Computed values

Crystal  Symmetry  System  Functional  Remark  Result  measured
InGaTe2  P6_3mc  -  r²SCAN+rVV10  -  formation energy -0.40 eV per atom  -
Ga3As2Sb  Cm  -  r²SCAN  -  volume 24.7 A^3/atom  -
Ag6GaSb  P-6m2  -  r²SCAN+SOC  -  N(E) within ~0.2 eV of EF 0.247 states/eV per atom  -
InSbS4  Cmmm  -  GGA-PBEsol  -  unit-cell edge length a 8.344 Å; unit cell dimension b 8.764 Å; unit-cell parameter c 3.840 Å; mass density 4.315 g/cc; average distance from each atom to its closest neighbor 2.532 Å; shortest bond length from S to its first coordination sphere 2.523 Å  -
Fe3Se4  C2/m  spins ferromagnetic  WC  -  N(E) within ~0.4 eV of EF 0.874 states/eV per atom; spin polarization P close to the Fermi level -19.42 %; maximum atom-resolved spin moment 1.125 μB  Fe3Se4 (monoclinic, pseudo NiAs type, C2/m): ordered moment 2.89 μB (powder, for Fe, 4.2 K, Fe(1) site, 2(c), neutron diffraction)
CuAl5  R-3c  on the lattice of MoAl5  GGA-PBE  -  average distance from each atom to its closest neighbor 2.737 Å; mean bond length between the Cu site and its 12 nearest neighbours 2.796 Å  -
K3TaO8  I-42m  -1.5% biaxial strain in the (001) plane  LDA  -  average electron effective mass 1.49 m0  -
Co2Ni2GeSi  P-6m2  on the lattice of Pd2Ni2GeSi  GGA-PBE  -  N(E) within ~0.2 eV of EF 0.895 states/eV per atom; spin polarization P close to the Fermi level -36.63 %; maximum atom-resolved spin moment 1.065 μB  -
MnP-type NiSi  -  +2.4% biaxial strain in the (001) plane  GGA-PBEsol  -  unit-cell edge length a 5.242 Å; unit cell dimension b 3.430 Å; unit-cell parameter c 5.370 Å; mass density 5.970 g/cc; average distance from each atom to its closest neighbor 2.284 Å; shortest bond length from Ni to its first coordination sphere 2.284 Å  NiSi (orthorhombic Pnma): a = 5.178, b = 3.331 Å (Pnma setting, powder XRD, on the paper's own axes); unstrained NiSi (Pnma): density 5.93 g/cm³
Ag2PbGeTe4  Ama2  -1.6% biaxial strain in the (001) plane  optB88-vdW  -  calculated Eg 0.55 eV  -
NbP  I4_1md  -  GGA-PBEsol  -  unit-cell edge length a 3.319 Å; unit-cell parameter c 11.29 Å; mass density 6.617 g/cc; average distance from each atom to its closest neighbor 2.518 Å  a = 3.332 Å, density 6.5 g/cm³ (tetragonal, 298 K)
Au2CuSn3  P6_3/mmc  -  GGA-PBEsol  -  N(E) within ~0.4 eV of EF 0.340 states/eV per atom  -
Ba2CaNb3O9  Cmmm  +1% uniaxial strain along [100]  GGA-PBEsol  -  volume 13.3 A^3/atom  -
GeSSe  Cc  -2% uniaxial strain along [001]  r²SCAN  -  calculated direct gap Eg,dir 2.432 eV  -
ZrWSe2S2  P3m1  -  PBE+D3(BJ)  doubtful  N(E) within ~0.2 eV of EF 0.188 states/eV per atom  -
NaSr2SiI  P4mm  -  HSEsol  -  calculated direct gap Eg,dir 0.241 eV  -
MgFeO3  R-3  +3% biaxial strain in the (0001) plane  GGA-PBE  -  volume 10.1 A^3/atom  -
HfW  Pm-3m  +0.8% biaxial strain in the (110) plane  LDA (VWN)  -  N(E) within ~0.2 eV of EF 1.550 states/eV per atom; ⟨vF⟩ 5.066 10⁵ m/s  -
β-Ge3N4  P6_3/m  -  PET-OMat-S (machine-learned potential)  -  formation energy -0.10 eV per atom  Ge3N4 (phase not stated): formation enthalpy -67 kJ/mol (298 K)
CdHgSSe  P3m1  -3% biaxial strain in the (0001) plane, other dimensions held  optB88-vdW  -  strain energy 18.30 meV atom⁻¹; average in-plane stress (tensile positive) -3.605 GPa  -
PtCoGeSi  P2_1  -  GGA-PBE  -  mass density 10.64 g/cc; average distance from each atom to its closest neighbor 2.393 Å; unit-cell edge length a 4.885 Å; unit cell dimension b 4.584 Å; unit-cell parameter c 5.018 Å; angle β between the conventional lattice vectors a and c 99.78 degrees  -
GeScSbS4  I-4m2  -  GGA-PBE  -  mass density 3.917 g/cc; average distance from each atom to its closest neighbor 2.633 Å; unit-cell edge length a 5.388 Å; unit-cell parameter c 10.73 Å; mean bond length between the Sc site and its 6 nearest neighbours 2.647 Å  -
Pt6Ge2Si  P-6  -  r²SCAN  -  formation energy -0.45 eV per atom  -
BaSrZr2O6  P4/mmm  -2.4% biaxial strain in the (110) plane, other dimensions held  GGA-PBEsol  -  average electron effective mass 0.47 m0  -
Ge5Si  P3m1  +0.75% biaxial strain in the (11-20) plane  GFN1-xTB (tight binding)  -  frequency of the lowest Γ-point optical mode (negative values denote imaginary frequencies) 48.97 cm^-1  -
Sc5Al2P7  C2/m  -2% biaxial strain in the (010) plane  GGA-PBEsol  -  volume 17.1 A^3/atom  -
SnSi4C5  I-4m2  -  PET-MAD-S 1.6 (machine-learned potential)  -  volume 11.4 A^3/atom  -
In4Se3S  -  nanosheet, +0.8% biaxial strain in its plane  SCAN  doubtful  electron affinity (EA) 4.45 eV  -
ZnO  P4/nmm  -  LDA  doubtful: it relaxed to a cell whose proportions differ from the given one's by over 8%; without LO-TO splitting  highest-frequency Γ mode without LO–TO splitting 578 cm^-1  ZnO (P63mc): highest zone-centre phonon 551.7 cm⁻¹ (single crystal, 10 K, inelastic neutron scattering)
CdZnW2O8  P2  -  GGA-PBEsol  doubtful  average electron effective mass 1.71 m0  -
La2In  P6_3/mmc  -  GGA-PBEsol  -  formation energy -0.38 eV per atom  -
Hg5Se4Te  I-4m2  +1% uniaxial strain along [100]  Stillinger-Weber (force field)  -  volume 29.3 A^3/atom  -